DFT results

formula & space group & case & theory & remark & result & experimental value \\
\hline
Cd1 Te1 & - & -0.5% biaxial strain in the (001) plane & HSE06@PBE & - & calculated band gap 1.4 eV & unstrained Cd1 Te1 (zincblende, F-43m): band gap = 1.56 eV (300 K) \\
Mg2 Sb2 Sr1 & P-3m1, No. 164 & +1% biaxial strain in the (0001) plane & GGA-PBEsol & - & softest optical mode frequency at q = 0 (negative if unstable) 73.33 cm^-1; directionally averaged lattice thermal conductivity κL at room temperature 6.040 W/mK; basal-plane (⊥ c) lattice thermal conductivity at room temperature 6.182 W/mK; c-axis κ_lat at room temperature 5.756 W/mK; mean κ_lat of the monoisotopic crystal at room temperature 6.130 W/mK & - \\
Nb2BAs & P63/mmc & - & PET-OMAD-S (machine-learned potential) & - & E_f -0.7 eV atom⁻¹ & - \\
Ca1 P2 Zn2 & P-3m1, No. 164 & -1% uniaxial strain along [0001] & LDA (VWN) & - & average electron effective mass 0.32 m_0 & - \\
half-Heusler LiAlSi & - & at 5 GPa & DFT-LDA & - & atomic volume 16 Å³ per atom & LiAlSi (F-43m) at ambient pressure: volume = 17.38 Å³/atom (diffraction) \\
As1 Ga1 & - & +1.2% biaxial strain in the (001) plane & HSE03 & - & calculated minimum vertical band gap 1.041 eV & unstrained As1 Ga1 (F-43m): band gap = 1.35 eV (direct) \\
wurtzite ZnSe & P63mc & - & GGA-PBEsol & - & E_f -0.7 eV atom⁻¹ & ZnSe (F-43m): formation enthalpy = -0.8447 eV/atom (298 K) \\
VN & P-6m2 & on the lattice of TaN & r²SCAN & doubtful & density of states within about 0.2 eV of the Fermi energy 0.150 states/eV per atom & - \\
KLiS & P4/nmm & - & DFT-LDA & - & softest optical mode frequency at q = 0 (negative if unstable) 114.9 cm^-1 & - \\
B2 CoAl & Pm-3m & - & MACE-MPA-0 (machine-learned potential) & - & arithmetic mean of the Voigt and Reuss shear moduli 116.0 GPa; VRH-averaged elastic modulus E 289.1 GPa; c11 307.1 GPa; c12 130.8 GPa; c44 139.5 GPa; Poisson's ratio (Hill) 0.246 & Young's modulus = 300 GPa (B2, 250 K) \\
antifluorite Na2O & - & - & GGA-PBE & - & atomic volume 15 Å³ per atom & volume = 14.25 Å³/atom (diffraction) \\
V2 W1 & Fd-3m, No. 227 & on the lattice of TaV2 & optB88-vdW & - & density of states within about 0.2 eV of the Fermi energy 0.585 states/eV per atom & - \\
C3 Hf2 Ti1 & P-3m1, No. 164 & - & PET-OMAD-S (machine-learned potential) & - & E_f -0.9 eV atom⁻¹ & - \\
N3 Rb1 & P4/mmm, No. 123 & at 8 GPa & DFT-LDA & - & average electron effective mass 0.55 m_0 & - \\
rutile SnO2 & P42/mnm, No. 136 & +1% uniaxial strain along [001], other dimensions held & GGA-PBEsol & - & elastic strain energy 1.323 meV atom⁻¹; axial stress under uniaxial loading (tensile positive) 3.892 GPa & - \\
As2 C1 Li2 & I4/mmm, No. 139 & - & GGA-PBEsol & doubtful & average electron effective mass 0.21 m_0 & - \\
Pd2 Si1 & Fm-3m, No. 225 & - & GGA-PBE & - & density of states within about 0.2 eV of the Fermi energy 0.414 states/eV per atom; mean magnitude of the group velocity on the Fermi surface 7.198 10⁵ m/s & - \\
rutile MgF2 & P42/mnm & - & GGA-PBEsol & - & average electron effective mass 0.52 m_0 & - \\
Li2AlGaTe4 & I-4 & - & r²SCAN & doubtful: it includes the strain energy of another functional's geometry & ΔE_mix vs. I-42d LiGaTe2 and I-42d LiAlTe2 0.666 meV atom⁻¹ & - \\
antifluorite K2Se & Fm-3m, No. 225 & - & GGA-PBEsol & - & bulk elastic modulus 18 GPa & - \\
ordered Sc0.5Al0.5N & P-4m2, No. 115 & -1% biaxial strain in the (001) plane & PBEsol on HSE06 bands+SOC & - & average hole mobility in the strained plane at room temperature 31.01 cm²/Vs & - \\
hexagonal La2O3 & - & at 8 GPa & GGA-PBEsol & - & arithmetic mean of the Voigt and Reuss shear moduli 55.52 GPa; VRH-averaged elastic modulus E 148.8 GPa; c11 264.1 GPa; c12 166.2 GPa; c13 118.8 GPa & - \\
N2 V1 Zr1 & R-3m, No. 166 & - & GGA-PBEsol & - & bulk elastic modulus 289 GPa & - \\
ordered Ga0.5Al0.5P & P-4m2, No. 115 & - & GFN1-xTB (tight binding) & - & atomic volume 22 Å³ per atom & - \\